First-principles data

When SrNi2Ga5 (space group Immm) is calculated with HSE12s, the V/N is 17.2 Å³/atom.
When LuCrRh6 (space group P4/mmm) is calculated with MACE-MPA-0 (machine-learned potential), the V/N is 14.9 Å³/atom.
When Co2Ni3 (space group Immm) is calculated with PET-OMat-S (machine-learned potential) (remark: without LO-TO splitting), the top zone-centre optical mode is 263 cm-1.
When La3Au3Bi4 (space group I-43d) is calculated with r2SCAN, the V/N is 28.1 Å³/atom.
We ran r2SCAN on BaNbP2O8 (space group P-3m1) (strained +1.12% in shear between [0001] and [1-100]) and found that its ⟨dNN⟩ is 1.680 Å, its smallest first-neighbour distance of barium is 2.907 Å and its d_max from Ba to its first coordination shell is 3.074 Å.
When UCaO4 (space group R-3m) is calculated with optB88-vdW (remark: doubtful), the CBM effective mass is 3.79 m0.
When Zn2CdHg2Se2Te3 (space group P1) (ordering with P1 symmetry, 59% of pairs unlike) is calculated with Stillinger-Weber (force field), the bulk modulus B0 is 53 GPa.
We ran PET-OMat-S (machine-learned potential) on AgZn5 (space group Cmmm) (remark: without LO-TO splitting) and found that its top zone-centre optical mode is 166 cm-1.
We ran mBJ on CsHgTlCl6 (space group P312) ([11-20] axis strained uniaxially by +3%) and found that its theoretical smallest valence-to-conduction band gap at the same k-point is 3.192 eV.
We ran LDA on Sr2CaRuO6 (space group I4/m) and found that its ΔEf is -2.53 eV per atom.
We ran HSE06+BSE on RbCdCl2Br (space group P4/mmm) (+2% uniaxial strain along [001]) and found that its n at 589 nm including e–h interaction is 2.029.
We ran rSCAN on cubic potassium hexabromotellurate (space group Fm-3m) and found that its theoretical VBM–CBM gap is 2.20 eV. In the lab, K2TeBr6 (P21/c) shows an optical gap of 2.17 eV (optical).
When Ti6VCrMn8 (space group I4/mmm) is calculated with PET-OMat-S (machine-learned potential), the single-crystal elastic constant C44 is 51.05 GPa, the Hill-averaged Poisson ratio is 0.309, the speed of sound (longitudinal, polycrystalline) is 6.105 km s⁻¹, the vt (polycrystal) is 3.207 km s⁻¹ and the Debye temperature (elastic) is 456.2 K.
When Pb3SnTi2O9 (space group P4/mmm) (under 1.5 GPa pressure) is calculated with r2SCAN, the V/N is 12.6 Å³/atom.
We ran PET-OMat-S (machine-learned potential) on BaCeGe2 (space group Cmcm) and found that its lowest q = 0 optical phonon frequency ν_opt (minus sign if imaginary) is 52.50 cm-1.
When Br (space group P21/c) is calculated with rev-vdW-DF2, the V/N is 31.3 Å³/atom. As measured, Br (Cmce) has a volume of 32.99 Å³/atom (170 K, diffraction).
When GaAl4N2P3 (space group R3m) (+1.6% biaxial strain in the (10-10) plane, other dimensions held) is calculated with HSE06, the theoretical smallest valence-to-conduction band gap at the same k-point is 0.185 eV.
When MgYRh2Ge2 (space group P-3m1) is calculated with WC, the N(E) within ~0.2 eV of EF is 0.443 states/eV per atom.
We ran PBEsol+DMFT on Ti2Si3C5 (space group I-4m2) (on the lattice of Hf2Si3C5) and found that its theoretical VBM–CBM gap is 0.36 eV.
We ran DD-RSH-CAM on C10H10Cl2HgN6O2 (space group P-1) (under 0.5 GPa pressure) and found that its theoretical smallest valence-to-conduction band gap at the same k-point is 5.815 eV.
When TeP2 (space group P-3m1) (under 1 GPa pressure) is calculated with r2SCAN+D3(BJ), the a-axis lattice constant is 3.670 Å, the unit cell dimension c is 15.81 Å, the calculated density is 5.121 g/cm³, the ⟨dNN⟩ is 2.548 Å and the average distance from the P site to its first coordination shell is 2.553 Å.
We ran PBE0-1/3 on LuSiO (space group R-3m) and found that its theoretical VBM–CBM gap is 2.36 eV.
When Lu3ScGe4 (space group Cm) (+2% equibiaxial strain in (010)) is calculated with PBEsol, the V/N is 20.5 Å³/atom.
We ran LDA on Cu2BiScSe4 (space group Amm2) and found that its theoretical VBM–CBM gap is 0.29 eV.